DFT results

DFT (PBEsol) run on Pt3Ni3Ge2Si (Pm, #6), -4.5% biaxial strain in the (001) plane finished: calculated energy band gap = 0.0 eV
DFT (r2SCAN) run on NbSiO4 (P2, #3) finished: V/N = 17 Å3/atom
DFT (PBE) run on KCa4AsO3 (P-6m2), -2% biaxial strain in the (10-10) plane finished: calculated energy band gap = 1.3 eV
PET-MAD-S 1.6 (machine-learned potential) run on Cd3Zn5S8 (P3m1) finished: formation energy from the elements = -0.9 eV atom⁻¹
PBE+U run on Rb2TlCr3F12 (R-3m) finished: magnetization M = 0.5 μB/atom
DFT (LDA) run on GeSe, two-dimensional structure, +2.4% uniaxial strain along a shortest lattice vector (remark: doubtful) finished: harmonic mean of the directional hole effective masses = 0.094 mₑ
DFT (r2SCAN) run on TiV3O8 (P2/m), -0.5% biaxial strain in the (001) plane finished: V/N = 10 Å3/atom
DFT (PBEsol) run on Pb6C5 (C2/m, #12), on the lattice of Sn6C5 finished: mean nearest-neighbour (NN) spacing = 2.375 Å, average nearest-neighbor distance at the 5-coordinate Pb site = 2.393 Å
MACE-MPA-0 (machine-learned potential) run on La2Ti2O5Se (P4/mmm, #123) (remark: without LO-TO splitting) finished: ω_max(Γ) = 602 cm⁻¹
PBE+D3(BJ) run on 1T-TiSe2 (P-3m1), +1.5% biaxial strain in the (0001) plane finished: DOS within ~0.2 eV of EF = 0.304 states/eV per atom, average Fermi velocity = 3.849 10⁵ m/s, strain energy = 3.356 meV atom⁻¹, mean in-plane stress (negative in compression) = 1.943 GPa
DFT (PBEsol) run on Zr2Co2In (P4/mbm, #127), -1.5% uniaxial strain along [100] finished: V/N = 16 Å3/atom
hybrid DFT (HSE06) run on GeC (F-43m), on the lattice of SiC (remark: doubtful: the pseudopotential, basis or grid may have caused an error) finished: calculated min. direct gap = 7.001 eV
DFT (PBEsol) run on marcasite-type FeSe2 (Pnnm, #58) finished: V/N = 16 Å3/atom; vs lab value: volume = 16.52 Å³/atom (198 K, diffraction)
hybrid DFT (HSE06) run on AsSbI6, sheet finished: ionisation energy = 6.5 eV
DFT (PBE) run on Cd3SeTe2 (Cm, #8), +1% uniaxial strain along [001] finished: calculated min. direct gap = 0.604 eV
PET-OMat-S (machine-learned potential) run on SiO2 (P3121, #152), at 5 GPa finished: V/N = 12 Å3/atom; vs lab value: SiO2 (P3121) at ambient pressure: volume = 12.58 Å³/atom (diffraction)